Computed values

## O6Pb2SnTi (Amm2, #38)
DFT (r2SCAN) results
remark: doubtful
hole mass (harmonic mean over directions): 0.668 m_e

## B2 YZn (Pm-3m, #221), (111) in-plane biaxial strain of +2%
DFT (PBEsol) results
remark: without LO-TO splitting
highest zone-center phonon frequency: 152 cm-1

## Sr2AlSbO6 (Fm-3m), at 15 GPa
DFT (PBE) results
lattice constant a: 7.658 Å
density: 6.211 g/cm³
mean distance to the nearest neighbour: 2.048 Å
shortest distance from Sb to its first shell of neighbours: 1.956 Å
longest distance from Sb to its first shell of neighbours: 1.956 Å
change in volume: -7.794 %

## ZrPb3S8, sheet
hybrid DFT (HSE06) results
ionization energy: 7.21 eV

## Mo4S3Se5 (P3m1, #156), (0001) in-plane biaxial strain of +1.6%
GFN1-xTB (tight binding) results
remark: doubtful: it relaxed to a cell whose proportions differ from the given one's by over 8%
energy relative to the unstrained cell: 4.952 meV/atom
mean in-plane stress, positive in tension: 2.496 GPa

## AlGaIn2O6 (R3, #146), under uniaxial strain of +2.25% in the [0001] direction, other dimensions fixed
DFT (PBE) results
mean distance to the nearest neighbour: 1.997 Å
shortest distance from In to its first shell of neighbours: 2.138 Å
longest distance from In to its first shell of neighbours: 2.346 Å

## MgO6Sn2Zn (R3, #146)
DFT (PBE) results
volume: 11.8 Å³/atom

## SnSiO4 (C2), +2.4% biaxial strain in the (010) plane
DFT (PBE) results
lattice constant a: 9.362 Å
lattice constant b: 5.208 Å
lattice constant c: 9.395 Å
density: 3.057 g/cm³
mean distance to the nearest neighbour: 1.772 Å
shortest distance from Si to its first shell of neighbours: 1.635 Å

## IIn (Cmcm, #63)
rev-vdW-DF2 results
density: 5.420 g/cm³
mean distance to the nearest neighbour: 3.253 Å
lattice constant a: 4.787 Å
lattice constant b: 12.79 Å
lattice constant c: 4.838 Å
mean distance from the In site to its 9 nearest neighbours: 3.559 Å
experiment: density = 5.32 g/cm³ (orthorhombic, 298 K), a = 4.75, b = 12.76, c = 4.91 Å (diffraction, on the paper's own axes)

## HfSnS4 (P3m1)
PBE+D3(BJ) results
calculated smallest direct gap: 1.724 eV

## BiS6Sb3 (R3m, #160)
PET-OMat-S+D3(BJ) (machine-learned potential) results
lowest optical phonon at the zone centre (negative if imaginary): 21.28 cm⁻¹

## LaNbO4 (P-4m2, #115)
DFT (PBEsol) results
hole mass (harmonic mean over directions): 6.789 m_e

## rock-salt InP
DFT (PBEsol) results
density of states within about 0.4 eV of the Fermi level: 0.458 states/eV per atom
shear modulus (Hill average): 40.72 GPa
Young's modulus (Hill average): 105.4 GPa
Poisson's ratio (Hill average): 0.294
longitudinal speed of sound in a polycrystal: 4.841 km/s
transverse speed of sound in a polycrystal: 2.614 km/s
experiment: InP (F-43m): shear modulus = 34.3 GPa (isotropic average of measured elastic constants), Young's modulus = 89 GPa, longitudinal speed of sound = 5.13 km/s; InP (zincblende, F-43m): Poisson's ratio = 0.369 (300 K, stress and strain within {111} plane; derived from measured elastic constants, ultrasonic wave velocity), transverse speed of sound = 3.1 km/s (300 K)

## Pb2ZrTiO6 (Pmm2)
DFT (r2SCAN) results
remark: doubtful: it includes the strain energy of another functional's geometry
formation energy: -2.67 eV/atom

## CuPt-ordered AsIn2P (R3m, #160), (10-10) in-plane biaxial strain of +3%
DFT (r2SCAN) results
volume: 28.1 Å³/atom

## high quartz (O2Si), -3% strain applied along the [1-100] axis
non-SCC DFTB (tight binding) results
energy relative to the unstrained cell: 4.403 meV/atom
uniaxial stress, positive in tension: -3.510 GPa

## LiNaNbO6Ta (R3, #146), +3.6% strain applied along the [0001] axis
mBJ results
calculated smallest direct gap: 5.155 eV

## HfPt2SSe5, sheet, -2% uniaxial strain along the shortest lattice vector
DFT (PBE) results
remark: doubtful
ionization energy: 5.36 eV

## CSiSnTa (P3m1, #156), under an applied pressure of 5 GPa
WC results
volume: 16.1 Å³/atom

## O6Si2Zr (C222, #21), (001) in-plane biaxial strain of +4.5%
DFT (PBE) results
remark: doubtful
hole mass (harmonic mean over directions): 2.232 m_e
energy relative to the unstrained cell: 21.03 meV/atom

## Mn3Pt (Pm-3m, #221)
DFT-LDA results
remark: not the ground state
density of states within about 0.2 eV of the Fermi level: 1.400 states/eV per atom
spin polarisation near the Fermi level: 11.07 %
largest spin moment on one atom: 0.352 μB
experiment: ordered moment = 3 μB (Cu3Au type, for Mn, 77 K, atomically ordered)

## sinoite (N2OSi2), +1.2% strain applied along the [100] axis
DFT (PBE) results
hole mass (harmonic mean over directions): 2.117 m_e

## H4K2Pt (I4/mmm, #139)
DFT (PBEsol) results
remark: without LO-TO splitting
highest zone-center phonon frequency: 2060 cm-1

## Co4Pd3Ni (Amm2), -2% biaxial strain in the (001) plane
PET-OMat-S (machine-learned potential) results
energy relative to the unstrained cell: 9.515 meV/atom
mean in-plane stress, positive in tension: -5.987 GPa

## TiSi2O6 (C2)
HSE03 results
calculated smallest direct gap: 5.668 eV

## CIn2KSb (P4mm, #99)
DFT (r2SCAN) results
remark: doubtful
density of states within about 0.2 eV of the Fermi level: 0.269 states/eV per atom

## PbTa4C4Sn (P3m1), on the lattice of GeTa4C4Sn
DFT (r2SCAN) results
density of states within about 0.2 eV of the Fermi level: 0.174 states/eV per atom

## CaH2O2, sheet, +3% in-plane biaxial strain
DFT (PBE) results
remark: without LO-TO splitting
highest zone-center phonon frequency: 3779 cm-1

## CN2NbW2 (P-6m2, #187)
LDA (VWN) results
density of states within about 0.2 eV of the Fermi level: 0.286 states/eV per atom

## CuO2Sn (P4mm, #99)
PBE+D3(BJ) results
remark: doubtful
lattice constant c: 4.060 Å
mean distance from the Cu site to its 4 nearest neighbours: 1.962 Å

## Sc2YAl2N5 (R-3m)
PET-MAD-S 1.6+D3(BJ) (machine-learned potential) results
formation energy: -1.83 eV/atom

## Ga4SSe2Te (P3m1, #156)
PET-OMat-S+D3(BJ) (machine-learned potential) results
lowest optical phonon at the zone centre (negative if imaginary): 13.57 cm⁻¹